Simulation summary

[DFT-PBE] Cs2TlBiBr6 (space group Fm-3m, cubic), biaxially strained by +1.5% in the (001) plane: theoretical density = 4.246 g/cc, mean nearest-neighbor separation = 3.194 Å, smallest first-neighbour distance of cesium = 4.301 Å, d_max from Cs to its first coordination shell = 4.340 Å, strain along the (001) plane normal = -0.397 %
[r²SCAN+D3(BJ)] W3MoSe3Te5 (space group Pm), +1.6% uniaxial strain along [010]: average volume per atom = 24.3 Å³ per atom
[DFT-PBE] GeBi2STe3, isolated sheet, uniaxial ΔL/L_0 = +1.5% along the in-plane direction orthogonal to a shortest lattice vector: elastic strain energy = 1.164 meV per atom, σ_2D (uniaxial, tensile positive) = 1.097 N/m
[SCAN] Au3TaSe3S (space group R3m) (remark: doubtful: it includes the strain energy of another functional's geometry): formation enthalpy = -0.35 eV/atom
[DFT-PBEsol] NaCa (space group P4/mmm, tetragonal) (remark: doubtful): Fermi velocity averaged over the Fermi surface = 5.533 10⁵ m/s
[DFT-PBE] Ni3Al4 (space group C2/m, monoclinic): average DOS within approximately ±0.2 eV of the Fermi level = 0.495 states/eV per atom
[SevenNet-0 (machine-learned potential)] Cu5Pb2O6 (space group P-31m, trigonal): bulk modulus K = 96 GPa
[DFT-r2SCAN] HfZrN2 (space group P-3m1, trigonal), uniaxial [11-20] strain of -0.75%: average volume per atom = 11.7 Å³ per atom
[optB88-vdW] fcc palladium: average DOS within approximately ±0.2 eV of the Fermi level = 2.204 states/eV per atom, Fermi velocity averaged over the Fermi surface = 2.793 10⁵ m/s, G_Hill = 40.88 GPa, VRH-averaged elastic modulus E = 113.8 GPa, stiffness matrix element C11 = 204.9 GPa, stiffness matrix element C12 = 159.6 GPa [experiment: shear modulus = 43 GPa (polycrystal), Young's modulus = 115 GPa (fcc, 293 K, static), C11 = 227.1 GPa (fcc, 298 K), C12 = 173 GPa (single crystal, 298 K)]
[DFT-r2SCAN] Ti6GaSn (space group P-6m2) (remark: doubtful): average DOS within approximately ±0.2 eV of the Fermi level = 0.668 states/eV per atom
[vdW-DF] Ga2NP (space group P3m1, trigonal): average volume per atom = 17.2 Å³ per atom
[DFT-PBE] Ru2Rh3CoAl6 (space group Pmmm, orthorhombic), uniaxial [001] strain of -1%: d_max from Rh to its first coordination shell = 3.008 Å, mean strain normal to the load axis = 0.261 %
[PET-OMat-S (machine-learned potential)] platinum monosilicide (PtSi) (space group Pm-3m, cubic): average volume per atom = 14.5 Å³ per atom [experiment: PtSi (Pnma): volume = 14.95 Å³/atom (diffraction)]
[PET-MAD-S 1.6 (machine-learned potential)] fcc Y (space group Fm-3m): average volume per atom = 33.3 Å³ per atom [experiment: Y (P63/mmc): volume = 33.18 Å³/atom (diffraction)]
[PBE+D3(BJ)] VSnS4 (space group C2/m, monoclinic), uniaxial [001] strain of +1.6%: average volume per atom = 19.6 Å³ per atom
[DFT-PBEsol] rock-salt ZrC (space group Fm-3m): N(E_F) = 0.150 states/eV per atom, Fermi velocity averaged over the Fermi surface = 5.483 10⁵ m/s